| Crystal | Symmetry | System | Method | Remark | Total magnetic moment per atom [μB per atom] | experiment |
|---|---|---|---|---|---|---|
| RuPdGe | No. 129 | -1.5% biaxial strain parallel to (001) | DFT (PBEsol) | - | 0.00 | - |
| GdCo$_2$Ga$_9$ | No. 191 | - | PBE+U | - | 0.65 | - |
| Ru$_4$Co | No. 166 | +1.2% biaxial strain parallel to (0001) | DFT (PBE) | - | 0.32 | - |
| Ag3Mo | Fm-3m | - | DFT (PBEsol) | not the ground state | 0.15 | - |
| CoAgAl | No. 156 | +1.6% biaxial strain parallel to (0001) | DFT (PBE) | - | 0.34 | - |
| cubic SrRuO3 | Pm-3m | - | WC | - | 0.25 | SrRuO3 (Pnma): saturation moment per atom 0.32 μB |
| FeCoB$_2$ | No. 119 | -2.25% biaxial strain parallel to (001) | WC | - | 0.37 | - |
| Sr$_2$RuTiO$_6$ | No. 123 | -0.8% biaxial strain parallel to (001) | DFT-LDA | doubtful | 0.03 | - |
| CuFeSe$_2$ | No. 156 | +1.5% biaxial (0001) strain at constant perpendicular cell length | DFT-LDA | - | 0.94 | - |
| VAg$_3$ | No. 221 | +1% strain along the [111] axis, no transverse cell relaxation | DFT (PBE) | - | 0.90 | - |
| cubic V$_4$GaS$_8$ | - | - | SCAN | - | 0.38 | saturation moment per atom 0.062 μB |
| Hf$_3$VO$_8$ | No. 12 | +3% strain along the [010] axis, no transverse cell relaxation | DFT (PBEsol) | - | 0.08 | - |
| Sr2MnSn2O7 | P-421m | - | DFT (r2SCAN) | - | 0.00 | - |
| trigonal VPtSe₂Te₂ | No. 156 | - | DFT-LDA | - | 0.23 | - |
| Sr$_2$RuNbO$_6$ | No. 87 | -4.5% biaxial (001) strain at constant perpendicular cell length | optB88-vdW | - | 0.09 | - |
| V2Sn2S7Se | P3m1 | +2% uniaxial strain along [11-20] | r2SCAN+D3(BJ)-ATM | - | 0.18 | - |
| Ba2YRuO6 | Fm-3m | - | DFT (PBEsol) | - | 0.29 | - |
| LaVS4 | P2/m | on the lattice of LaVSe4 | DFT-LDA | - | 0.32 | - |
| FeCoNi$_2$ | No. 119 | - | DFT (PBEsol) | - | 1.39 | - |
| MnCoNi$_6$ | No. 123 | +3% biaxial strain parallel to (001) | DFT (PBE) | - | 1.15 | - |
| Li$_2$Cr$_3$SeO$_8$ | No. 166 | - | DFT (PBEsol) | - | 0.57 | - |
| MoReS$_3$Se | No. 156 | - | r2SCAN+rVV10 | - | 0.11 | - |
| VPtS$_2$Se$_2$ | No. 164 | -0.8% biaxial strain parallel to (0001) | PBE+D3(BJ) | - | 0.19 | - |
| Pb$_2$AsVO$_6$ | No. 25 | constrained to the Pb$_2$AsTaO$_6$ lattice | DFT (PBE) | - | 0.01 | - |
| HfTa$_2$Fe | No. 123 | - | WC | - | 0.13 | - |
| TaWCo$_6$ | No. 187 | - | DFT (r2SCAN) | doubtful | 0.37 | - |
| Rb$_2$OsBr$_6$ | No. 225 | - | DFT (r2SCAN) | - | 0.22 | - |
| CoCu | R-3m | -0.75% uniaxial strain along [11-20] | DFT-LDA | - | 0.77 | - |
| Ni3WO6 | R3 | - | DFT (PBE) | - | 0.20 | - |
| L10 FePd | No. 123 | ferromagnetic | DFT (PBEsol) | - | 1.62 | Fe0.5Pd0.5 (alloy, Fm-3m): saturation moment per atom 1.586 μB |
| CrFeCN | P3m1 | -2.4% biaxial strain in the (0001) plane | DFT (PBE) | - | 0.47 | - |
| FeBNP | No. 187 | - | DFT-LDA | not the ground state | 0.31 | - |